Computed values

When B<sub>21</sub>O<sub>24</sub>N<sub>5</sub> (space group R32, no. 155) is calculated with r2SCAN, Reuss's bound at 300 K, the r2SCAN Reuss-averaged bulk modulus at 300 K is 2.1 GPa. We ran r2SCAN+rVV10 on LiScAl<sub>2</sub> intermetallic (space group P4/mmm, no. 123) and found that its bulk modulus is 67 GPa. We ran r2SCAN on trigonal SrGeSi4 (space group P-3m1) (remark: only rough, in a semimetal) and found that its intermediate principal plasma energy normalized to the largest is 1. When half-Heusler FeZrTe is calculated with r2SCAN, the average volume per atom is 18.5 Å³/atom. We ran r2SCAN with independent particles and HSE06's gap, at 589 nm on Tl<sub>11</sub>Nb<sub>3</sub>O<sub>12</sub>(TeO<sub>3</sub>) (space group R3, no. 146) and found that its birefringence Δn at 589 nm for a photon energy below the direct gap is 0.012 and its index of refraction at λ = 589 nm (if hν is below the direct bandgap) is 2.17. When Rb<sub>2</sub>Li<sub>2</sub>Mg<sub>3</sub>H<sub>4</sub>F<sub>6</sub> (space group I4/mmm, no. 139) is calculated with r2SCAN+rVV10, the enthalpy of formation is -2.25 eV/atom. When magnesium zirconium nitride (Mg<sub>3</sub>Zr<sub>4</sub>N<sub>7</sub>) (space group C2/m, no. 12) is calculated with r2SCAN+rVV10, the transparency bandwidth above the lowest plasmon energy is 1.14 eV, the width of the hyperbolic energy window is 0.00 eV, the C* is 14, the lightness L* is 53, the a* is -4 and the b* (yellowness/blueness) is -13. When strontium zinc nitride (SrZn<sub>2</sub>N<sub>2</sub>) (space group P-3m1, no. 164) is calculated with HSE06, the calculated band gap E<sub>g</sub> is 1.65 eV. In experiments on SrZn2N2 (P-3m1), the band gap is 1.6 eV (powder). When Cu2Ta4O11 (space group C2/c) (compare: mixture) is calculated with RPBE against the same mixture relaxed again, the RPBE energy relative to the mixture of competing phases is 44 meV per atom. When the (131) facet of aluminum oxide (Al<sub>2</sub>O) (space group Fmmm, no. 69) is calculated with r2SCAN+rVV10, the γ<sub>surf</sub> is 0.66 J m-2. When MgGa5N6 (space group P31m) is calculated with r2SCAN, the enthalpy of formation is -0.55 eV/atom. We ran r2SCAN on rubidium tin oxide (Rb<sub>6</sub>Sn<sub>2</sub>O<sub>7</sub>) (space group P2<sub>1</sub>, no. 4) and found that its enthalpy of formation is -1.65 eV/atom. When LiMg<sub>2</sub>NTe (space group P4/mmm, no. 123) is calculated with r2SCAN, the net spin moment is 0.00 μB/atom. When calcium iron palladium hydride (Ca<sub>2</sub>FePdH<sub>6</sub>) (space group Fm-3m, no. 225) (temperature: 600, doping: 21) is calculated with scattering in proportion to the density of states in r2SCAN with spin-orbit coupling, the thermopower at 600 K for electron doping of 10²¹ cm⁻³ in the DOS scattering model is -86 μV/K and the Seebeck coefficient α with DOS-proportional scattering at a p-type doping level of 10²¹ cm⁻³ and 600 K is 176 μV/K. When titanium tin oxide (Ti<sub>2</sub>SnO<sub>6</sub>) (space group C2/c, no. 15) (gap: HSE06, wavelength: 2000, thickness: 500) is calculated with r2SCAN with independent particles and HSE06's gap, at 2000 nm, the index of refraction at λ = 2000 nm (if hν is below the direct bandgap) is 2.21 and the birefringence Δn at 2000 nm for a photon energy below the direct gap is 0.072. When KCr(TeO<sub>3</sub>)<sub>2</sub> (space group R3, no. 146) is calculated with r2SCAN+U, the net spin moment is 0.00 μB/atom.